Li3Cu3PAs in P3m1 (-1% [1-100] uniaxial strain) was studied in RPBE, where its DOS within ~0.2 eV of EF equals 0.061 states/eV per atom.
ordered TiSi0.5Ge0.5 in Pmmm (ε_biax = -0.5% in the (001) plane) was studied in PBE+SOC, where its DOS within ~0.2 eV of EF equals 0.606 states/eV per atom.
Within r2SCAN meta-GGA, BaMnGe in P4/nmm (ε_biax = -2.4% in the (001) plane) is found to have a DOS within ~0.2 eV of EF of 0.382 states/eV per atom and a largest on-site spin moment of 3.815 μB. In the lab, unstrained BaMnGe (P4/nmm) shows an ordered moment of 3.7 μB (for Mn, by neutron diffraction).
Within DFT-LDA, CoNi2Pd in Cmmm (on the lattice of CoNi2Cu) is found to have a DOS within ~0.2 eV of EF of 1.317 states/eV per atom, an average band velocity magnitude at EF of 2.476 10⁵ m/s, a spin polarisation of the electronic states near the Fermi level of -74.81 % and a largest on-site spin moment of 1.734 μB.
Within DFT-LDA, GdCo2 in F-43m is found to have a DOS within ~0.2 eV of EF of 1.350 states/eV per atom and a largest on-site spin moment of 6.891 μB.
Within AM05, rock-salt hafnium nitride in Fm-3m is found to have a DOS within ~0.2 eV of EF of 0.299 states/eV per atom, an average band velocity magnitude at EF of 11.03 10⁵ m/s, a modulus of rigidity (Hill average) of 171.2 GPa, an aggregate Young's modulus Y (VRH) of 429.1 GPa, an elastic constant C11 of 648.4 GPa and an elastic constant C12 of 110.3 GPa. In experiments on it, the shear modulus is 202 GPa (cubic), the Young's modulus is 420 GPa (ceramic, 298 K, 5% porosity), the C11 is 679 GPa (295 K, neutron scattering) and the C12 is 119 GPa (295 K, neutron scattering).
Ag2CuIn in P3m1 (at 2.5 GPa) was studied in PBEsol+D3(BJ) (remark: doubtful: the k-mesh, or the interpolation on it, may be too coarse), where its DOS within ~0.2 eV of EF equals 0.252 states/eV per atom and its average band velocity magnitude at EF equals 10.48 10⁵ m/s.
NbCrGe in P3m1 was studied in DFT-LDA, where its DOS within ~0.2 eV of EF equals 0.724 states/eV per atom and its average band velocity magnitude at EF equals 3.421 10⁵ m/s.
PtNiGeSi in Pm (-1.2% biaxial strain in the (001) plane) was studied in SCAN, where its DOS within ~0.2 eV of EF equals 0.357 states/eV per atom.
PbHgS2 in R-3m (keeping the CdHgS2 lattice) was studied in DFT (PBEsol), where its DOS within ~0.2 eV of EF equals 0.213 states/eV per atom and its average band velocity magnitude at EF equals 6.086 10⁵ m/s.
Ni2SnSi in Pmm2 (on the lattice of Ni2GeSi) was studied in r2SCAN meta-GGA, where its DOS within ~0.2 eV of EF equals 0.263 states/eV per atom and its average band velocity magnitude at EF equals 6.705 10⁵ m/s.
OsSi (osmium monosilicide) in Pm-3m was studied in DFT (PBEsol), where its DOS within ~0.2 eV of EF equals 0.138 states/eV per atom and its relative total energy (P213 phase taken as zero) equals -8.87 meV per atom.
cubic SRO in Pm-3m was studied in LAK, where its DOS within ~0.2 eV of EF equals 0.246 states/eV per atom, its spin polarisation of the electronic states near the Fermi level equals -55.66 % and its largest on-site spin moment equals 1.712 μB. In experiments on SrRuO3 (Pnma), the ordered moment is 1.4 μB (for Ru, at a low temperature, by neutron diffraction, on a powder).
Within DFT (PBE), VSn2 in P6_422 (+1.2% [0001] uniaxial strain) is found to have a DOS within ~0.2 eV of EF of 0.655 states/eV per atom, a spin polarisation of the electronic states near the Fermi level of 26.72 % and a largest on-site spin moment of 0.701 μB.
Within PBE+D3(BJ), BiVSe4 in Cm (at 2 GPa) is found to have a DOS within ~0.2 eV of EF of 0.530 states/eV per atom, a spin polarisation of the electronic states near the Fermi level of 8.08 % and a largest on-site spin moment of 0.291 μB.
Within PBE+D3(BJ), NbMoS4 in P-6m2 is found to have a DOS within ~0.2 eV of EF of 0.428 states/eV per atom.
Within DFT (PBEsol), PtNiAl3 in P3m1 (ε_biax = +3% in the (0001) plane) is found to have a DOS within ~0.2 eV of EF of 0.228 states/eV per atom.
Within rSCAN, Hg3SnSe2Te2 in Pmmm is found to have a DOS within ~0.2 eV of EF of 0.269 states/eV per atom.
Hf2Zr2CN3 in P-6m2 was studied in DFT (PBEsol), where its DOS within ~0.2 eV of EF equals 0.258 states/eV per atom.
Ti4V2CN in P-3m1 was studied in DFT (PBE), where its DOS within ~0.2 eV of EF equals 1.130 states/eV per atom.
Within rVV10, InBNSb in Cm (remark: doubtful) is found to have a DOS within ~0.2 eV of EF of 0.181 states/eV per atom.
Hf2CN in C2/m was studied in DFT-LDA, where its DOS within ~0.2 eV of EF equals 0.221 states/eV per atom.
Within DFT-LDA, Nb5Mo3 in R32 (remark: doubtful) is found to have a DOS within ~0.2 eV of EF of 1.103 states/eV per atom.
Ga (gallium) in Cmce (ε_biax = -1% in the (100) plane) was studied in LAK, where its DOS within ~0.2 eV of EF equals 0.199 states/eV per atom and its average band velocity magnitude at EF equals 8.305 10⁵ m/s.